Calculated properties

PBEsol predicts that Co₅Ni₂Si₂Ge₂ in P3m1, trigonal (uniaxial ε_[112̄0] = +2%, ε⊥ = 0) has an average DOS within approximately ±0.4 eV of the Fermi level of 0.938 states/eV per atom, a spin polarization ratio near the Fermi energy of -9.17 %, a largest atomic spin magnetic moment of 0.328 μ_B and a σ (uniaxial, tension positive) of 6.098 GPa.
HSE06 predicts that SrPb₂Te₃ in P3̄m1, trigonal has a formation enthalpy of -0.95 eV atom⁻¹.
r2SCAN gives UCu2Si2 in I4/mmm (remark: doubtful: the average over energy may be far from the value at the Fermi level itself, and can even change the other way) an average DOS within approximately ±0.4 eV of the Fermi level of 0.569 states/eV per atom.
PBEsol gives TiRuAl₅ in P4/mmm, tetragonal (-2% (001) biaxial strain) a V/N of 15.5 Å³/atom.
PBEsol predicts that Sn₂Ge₂SeSTe₂ in Pm, monoclinic has a V/N of 25.6 Å³/atom.
r2SCAN gives MgIn₂ZrN₄ in Pmm2, orthorhombic a ρ of 5.897 g/cc, an average nearest-neighbor distance ⟨dNN⟩ of 2.113 Å, an a-axis lattice constant of 3.768 Å, a lattice constant b of 4.655 Å, a c-axis length of 6.441 Å and an average distance from the Zr site to its 5 nearest neighbors of 2.199 Å.
r2SCAN predicts that Ru₄Cu in Immm, orthorhombic (-2.4% (001) biaxial strain) has a V/N of 12.9 Å³/atom.
LDA gives SiSn in Cm (-1.5% biaxial strain in the (001) plane) a V/N of 27.4 Å³/atom.
r2SCAN+D3(BJ) predicts that C₄H₆As₁₀ in P2₁/c, monoclinic has an a-axis lattice constant of 3.992 Å, a lattice constant b of 15.58 Å, a c-axis length of 11.22 Å, a ρ of 3.830 g/cc, an average nearest-neighbor distance ⟨dNN⟩ of 1.687 Å and a conventional unit cell angle β of 93.79 deg.
r2SCAN gives Sn5STe4 in R-3m (-1% biaxial strain in the (10-10) plane) an a-axis lattice constant of 4.448 Å, a c-axis length of 53.45 Å, a ρ of 6.237 g/cc, an average nearest-neighbor distance ⟨dNN⟩ of 3.089 Å, a minimum first-shell distance around S of 2.937 Å and a longest S–neighbour distance in the first coordination sphere of 2.981 Å.
MACE-MPA-0 (machine-learned potential) gives Y₃Ir in Cmcm, orthorhombic a lowest optical phonon frequency at Γ (imaginary shown as negative) of 15.67 cm^-1.
HSE06 gives Fe₇Pt in Pmmm, orthorhombic a calculated bandgap energy of 0.00 eV.
vdW-DF gives Mg5TeSe4 in Immm (remark: doubtful) an electron band mass of 0.29 m_e.
r2SCAN+D3(BJ) predicts that Pt₂S₃Te in C2/m, monoclinic has a calculated bandgap energy of 0.00 eV.
MACE-MPA-0 (machine-learned potential) predicts that Ta₂Cr₃Fe in R3̄m, rhombohedral (remark: without LO-TO splitting) has a highest phonon wavenumber at q = 0 (without LO–TO splitting) of 298 cm^-1.
BLYP gives UPdBi₂ in P4/nmm, tetragonal (remark: doubtful: it includes the strain energy of another functional's geometry) a formation enthalpy of -0.10 eV atom⁻¹.
GLLB-SC predicts that calcite-type InBO3 in R-3c (-2% uniaxial strain along [1-100]) has a mh* (harmonic average over directions) of 1.595 m_e.
HSE06 gives ScBi₂Sb in Cmc2₁, orthorhombic a V/N of 27.4 Å³/atom.
PBEsol gives TaRuCoNi in Pmmm, orthorhombic a ρ of 13.11 g/cc, an average nearest-neighbor distance ⟨dNN⟩ of 2.608 Å, an a-axis lattice constant of 3.663 Å, a lattice constant b of 3.714 Å, a c-axis length of 3.722 Å and an average distance from the Ni site to its 12 nearest neighbors of 2.616 Å.
PBEsol gives CoIn2Ni2 in I4mm a formation enthalpy of 0.02 eV atom⁻¹.
PET-OMat-S (machine-learned potential) predicts that SrLa₃Mg₄ in Cmmm, orthorhombic has an energy per atom referenced to the P4/mmm atomic arrangement of -6.379 meV atom⁻¹.
GLLB-SC predicts that strontium metatantalate in C2/m, monoclinic (+1.5% (100) biaxial strain) (remark: doubtful) has a mh* (harmonic average over directions) of 1.599 m_e.
MS1 gives Li3RhH6 in C2/m (remark: doubtful: it includes the strain energy of another functional's geometry) a formation enthalpy of -0.46 eV atom⁻¹.
rev-vdW-DF2 gives C₃H₅NO₂ in P1̄, triclinic a calculated min. direct gap of 5.540 eV.
PBEsol gives UIr₂Si₂ in P4/nmm, tetragonal (remark: not the ground state) a formation enthalpy of -0.77 eV atom⁻¹.
SevenNet-l3i5 (machine-learned potential) predicts that Ba₃Sc₂Cr₂As₂O₅ in I4/mmm, tetragonal (remark: doubtful: it relaxed to a cell whose proportions differ from the given one's by over 8%) has a V/N of 20.4 Å³/atom.
SevenNet-l3i5+D3(BJ) (machine-learned potential) gives C₁₃H₁₀N₄O₅ in C2, monoclinic a V/N of 9.6 Å³/atom. When C13H10N4O5 (C2) is measured, the volume is 9.89 Å³/atom (120 K, diffraction).
r2SCAN predicts that Cs₃KAg₂As₂ in Pm, monoclinic has a formation enthalpy of -0.48 eV atom⁻¹.
LDA gives MnOs6Ga in P-6m2 an incompressibility of 379 GPa.
r2SCAN gives InBiSi2O7 in C2 a V/N of 12.8 Å³/atom.
HSE06 predicts that BaGe₂O₃ in C2/c, monoclinic (P = 2 GPa) has a strong-absorption edge at α = 10 × 10⁴ cm⁻¹ of 2.947 eV, an optical reflectivity at a wavelength of 589 nm of 15.57 %, a refractive index n (λ = 589 nm) of 2.303, an extinction coefficient at 589 nm of 0.000, a refractive index n (λ = 193 nm) of 1.837 and an extinction coefficient at 193 nm of 0.851.
r2SCAN predicts that Mg2ZnHgSSe3 in Pm (at 2 GPa) has a calculated bandgap energy of 1.41 eV.